[revPBE] cubic perovskite SrCoO3 [Pm-3m, no. 221]: net moment = 0.5 μB per atom [observed: net moment = 0.5 μB/atom (on a bulk sample)]
[DFT-PBE] Zr2FeCo3 [R-3m, no. 166]: net moment = 0.5 μB per atom
[DFT-PBEsol] ErNbMo2 [P2/m, no. 10]: net moment = 0.7 μB per atom
[DFT-PBE] Mn3Co6Ga2Ge [P-3m1, no. 164] (remark: doubtful): net moment = 1.1 μB per atom
[DFT-PBEsol] Bi2RuFeO6 [R3], +1% biaxial strain in the (0001) plane: net moment = 0.4 μB per atom
[DFT-PBEsol] ordered Co2Si0.75Ge0.25 [Pm, no. 6], -2% uniaxial strain along [010]: net moment = 0.1 μB per atom
[LAK] MnBi [Cmcm, no. 63]: net moment = 1.8 μB per atom [observed: MnBi (NiAs type, P63/mmc): saturation moment per atom = 1.98 μB (annealed above 200 C)]
[DFT-PBE] NiSe, 2D form: net moment = 0.4 μB per atom